Calculated properties

## PtFeSb [P-62m, no. 189]
LAK results
theoretical band gap: 0.00 eV

## Mg2SnBr6, sheet, -3% biaxial strain in its plane
DFT (LDA) results
theoretical smallest direct gap: 3.133 eV

## Ga2Al3P4As [R3m, no. 160]
PET-MAD-S 1.6 (machine-learned potential) results
remark: without LO-TO splitting
top optical phonon: 465 cm-1

## 4H-ZnS, under biaxial strain of +3.6% in the (0001) plane, other dimensions fixed
Stillinger-Weber (force field) results
energy relative to the unstrained cell: 24.84 meV/atom
mean in-plane stress, positive in tension: 5.580 GPa

## Sc2Ge2Se5, two-dimensional crystal, -1% equibiaxial in-plane strain
DFT (LDA) results
remark: doubtful
hole mass (harmonic mean over directions): 0.371 m_e

## ZnPb2S2Se [Cm, no. 8]
PET-MAD-S 1.6 (machine-learned potential) results
volume: 27.2 Å³/atom

## AgPdRb2F6 [I4/mmm, no. 139]
DFT-PBEsol results
remark: doubtful
shortest distance from Ag to its first shell of neighbours: 2.196 Å
longest distance from Ag to its first shell of neighbours: 2.301 Å

## Hg5SSe4 [R3m, no. 160], +1% strain applied along the [0001] axis
DFT-r2SCAN results
volume: 29.1 Å³/atom

## IrLi [P-6m2, no. 187]
revTPSS results
volume: 13.2 Å³/atom
expt.: volume = 13.36 Å³/atom (diffraction)

## Sn2GeSe6 [P-31m, no. 162]
SevenNet-0+D3(BJ) (machine-learned potential) results
lowest optical phonon at the zone centre (negative if imaginary): 39.52 cm⁻¹

## Ruddlesden-Popper PbBa2O4
PBEsol+D3(BJ) results
theoretical smallest direct gap: 1.556 eV

## TiO2 [Fd-3m, no. 227], (001) plane strained biaxially by +2.25%
DFT (LDA) results
density: 1.847 g/cm³
mean distance to the nearest neighbour: 1.801 Å
shortest distance from O to its first shell of neighbours: 1.801 Å
longest distance from O to its first shell of neighbours: 1.801 Å
strain normal to the (001) plane: -3.612 %
expt.: unstrained TiO2 (tetragonal): density = 4.24 g/cm³ (X-ray)

## VWTa3C5 [Imm2, no. 44]
SCAN results
remark: doubtful: it includes the strain energy of another functional's geometry
energy of formation: -0.39 eV/atom

## CoCrB8 [C2/m, no. 12]
DFT-PBE results
volume: 7.4 Å³/atom

## Hf3CN2 [P6322, no. 182], under biaxial strain of +2.4% in the (0001) plane, other dimensions fixed
DFT-PBEsol results
theoretical band gap: 0.00 eV

## PtSnS4 [P3m1, no. 156]
PBE+rVV10L results
theoretical band gap: 0.85 eV